We ran r2SCAN on CsGaSe<sub>2</sub>-mC64 (space group C2/c) and found that its calculated bandgap energy is 2.4 eV. When Pd<sub>8</sub>InB (space group P3m1) is calculated with PBEsol, the calculated bandgap energy is 0.0 eV. Measurements on KTaN2 (Pbca) find a band gap of 2.5 eV (powder, diffuse reflectance). We ran HSE06 on KTaN<sub>2</sub> (space group R-3m) and found that its calculated bandgap energy is 2.1 eV. When half-Heusler MgCuBi is calculated with r2SCAN, the calculated bandgap energy is 0.0 eV. When W<sub>2</sub>TeI<sub>2</sub> (space group Cmcm) is calculated with HSE06, the calculated bandgap energy is 1.0 eV. We ran r2SCAN on Ni5Al4Si4 (space group P-43m) and found that its calculated bandgap energy is 0.0 eV. When NaCrV<sub>4</sub>O<sub>12</sub> (space group P-1) is calculated with r²SCAN+U, the calculated bandgap energy is 2.0 eV. We ran r2SCAN on Hf<sub>4</sub>ZnN<sub>2</sub> (space group Cmcm) and found that its calculated bandgap energy is 0.0 eV.